Computed values

When CoNi₂Sn (P4/mmm) is calculated with PBEsol, the lattice parameter a is 3.646 Å, the lattice parameter c is 3.734 Å, the density is 9.869 g/cm^3 and the avg. NN distance rNN is 2.578 Å. When HfMo₂S₈ (P3̄m1) is calculated with r²SCAN+D3(BJ), the atomic volume is 25 Å^3/atom. We ran LDA on CuCoPtPd (Pmmm) (remark: doubtful) and found that its Fermi-surface average of vF is 2.204 10⁵ m/s. Measurements on ZnGeN2 (Pna21) find a highest zone-centre phonon of 785.9 cm⁻¹ (single crystal, polarized micro-Raman). When ZnGeN2 (R3m) is calculated with PBEsol (remark: without LO-TO splitting), the highest Γ-point phonon frequency is 780 cm⁻¹. When SrMgZnSi₂ (I4̄m2) is calculated with SCAN+rVV10, the density of electronic states g(E) within roughly 0.4 eV on either side of the Fermi level is 0.234 states/eV per atom. We ran PBEsol on V3FeCo4 (I4/mmm) and found that its K0 is 250 GPa. When NbSi2 (P6222) is measured, the density is 5.6 g/cm³ (hexagonal) and a = 4.785, c = 6.576 Å (CrSi2 type (C40), X-ray diffraction). When hexagonal NbSi₂ is calculated with r²SCAN, the density is 5.667 g/cm^3, the avg. NN distance rNN is 2.576 Å, the lattice parameter a is 4.796 Å, the lattice parameter c is 6.579 Å and the shortest interatomic distance involving Nb is 2.612 Å. We ran rVV10 on Ge₈H₂₄N₆NiO₄ (P1̄) and found that its computed electronic band gap is 0.9 eV.